[r2SCAN] Sc2In3AlN6 (space group P3m1), +3.6% biaxial strain in the (0001) plane: volume = 12 Å3/atom
[N12] Cs₄CrGeBr₁₂ (space group R-3m), [0001] axis strained uniaxially by +1.5%: magnetic moment = 0.1 Bohr magnetons per atom
[HSE06] FeOBr (space group P2/c): maximum atom-resolved spin moment = 4.096 Bohr magnetons
[MACE-MPA-0 (machine-learned potential)] Na₄SrCS (space group P-6m2) (remark: doubtful: it relaxed to a cell whose proportions differ from the given one's by over 8%): frequency of the lowest Γ-point optical mode (negative values denote imaginary frequencies) = -171.2 1/cm
[HSE06] CdZn₄S₂Se₃ (space group I-4m2): ΔE_f = -0.9 eV atom⁻¹
[r²SCAN-L] Cu₃TeF₈ (space group C222), keeping the Ag₃TeF₈ lattice: maximum atom-resolved spin moment = 0.392 Bohr magnetons
[r2SCAN] TaCu (space group Cmme), keeping the TaAu lattice: nearest-neighbor distance averaged over all atoms = 2.822 angstrom, mean distance between the copper site and the 12 closest atoms = 2.887 angstrom
[PBEsol] stillwellite-type CaBPO₅: ΔE_f = -2.7 eV atom⁻¹
[r2SCAN] TiSiC2 (space group R3m), R3m order with 50% unlike pairs: relative energy taking the R3m atomic ordering with 25% unlike-species pairs as zero = 45.39 meV atom⁻¹
[r2SCAN] Na₂ZnSnSe₄ (space group I-42m), at 2 GPa (remark: doubtful): electron effective mass m* = 0.46 m₀
[PBEsol+DMFT] rutile NbO2 (space group P42/mnm): maximum long-time d-shell magnetic moment in the paramagnetic phase = 0.160 Bohr magnetons, instantaneous d-shell moment (maximum over sites) = 1.438 Bohr magnetons, quasiparticle mass renormalization = 1.176
[WC] Cu₃In₂Sn₃ (space group R-3m): calculated band gap E_g = 0.0 eV
[PET-OMAD-S (machine-learned potential)] In7AsSb6 (space group I-4m2): ΔE_f = -0.1 eV atom⁻¹
[HSE06] PdSi (space group P6₃/mmc), at 3 GPa: calculated band gap E_g = 0.0 eV; vs experimental value: PdSi (B31, Pnma) at ambient pressure: band gap 0 eV (a metal, no gap)
[HSE06] chalcopyrite CdSnP2 (space group I-42d), +1% biaxial strain in the (100) plane: volume = 26 Å3/atom
[PBEsol] AlGa₂N₃ (space group Cmc2₁): frequency of the lowest Γ-point optical mode (negative values denote imaginary frequencies) = 151.6 1/cm, direction-averaged optical dielectric constant = 5.328, directionally averaged long-wavelength refractive index = 2.308
[evGW0@PBEsol] SrPbSnO₄ (space group Cmcm), keeping the SrCaSnO₄ lattice: calculated direct band gap = 4.135 eV
[PET-OMat-S (machine-learned potential)] SnSi3C2Ge2 (space group Cm): volume = 16 Å3/atom
[BEEF-vdW] C₆H₁₄AuN₄O₁₂ (space group P-1): density of states N(E) averaged over approximately E_F ± 0.4 eV = 0.076 states/eV per atom
[HSE06] Cd₂TaN₃ (space group C2/m), [100] axis strained uniaxially by +0.8% (remark: doubtful): electron effective mass m* = 0.78 m₀
[mBJ] PbGe3O8 (space group C2/m): harmonic average of the effective mass of holes over crystal directions = 1.829 m₀
[r²SCAN+rVV10] Tl₂FeSe₂ (space group Ibam) (remark: not the ground state): electron effective mass m* = 0.95 m₀
[PET-MAD-S 1.6+D3(BJ) (machine-learned potential)] C₁₃H₁₀N₄O₅ (space group C2): volume = 10 Å3/atom; vs experimental value: volume 9.89 Å³/atom (120 K, diffraction)
[HSE06] rhombohedral LaAlO₃, [1-100], [11-20] shear strain component = +1.2%: calculated band gap E_g = 5.2 eV; vs experimental value: unstrained LaAlO3 (perovskite, R-3c): band gap 5.6 eV